We ran GGA-PBEsol on rock salt HNa (at 3 GPa) and found that its bulk modulus is 35 GPa. When HNa (Fm-3m) is measured, the bulk modulus is 19.4 GPa (powder, high-pressure X-ray diffraction). When Ti (No. 191) is calculated with PET-OMat-S (machine-learned potential), the bulk modulus is 106 GPa. In experiments on it, the bulk modulus is 107 GPa (equation of state from high pressure-temperature diffraction). When hexagonal-diamond Ge (P63/mmc) is calculated with PET-OMAD-S (machine-learned potential), the bulk modulus is 60 GPa. In the lab, Ge (Fd-3m) shows a bulk modulus of 77 GPa (experimental reference value). We ran GGA-PBEsol on C2SiTi (No. 156) and found that its bulk modulus is 180 GPa. We ran GGA-PBEsol on h-Al2Ti and found that its bulk modulus is 115 GPa. When Al2AuCu (No. 10) is calculated with GGA-PBEsol, the bulk modulus is 122 GPa. When NaPZn (No. 216) is calculated with GGA-PBEsol, the bulk modulus is 55 GPa. We ran GGA-PBEsol on CdSeTeZn (No. 25) and found that its bulk modulus is 51 GPa.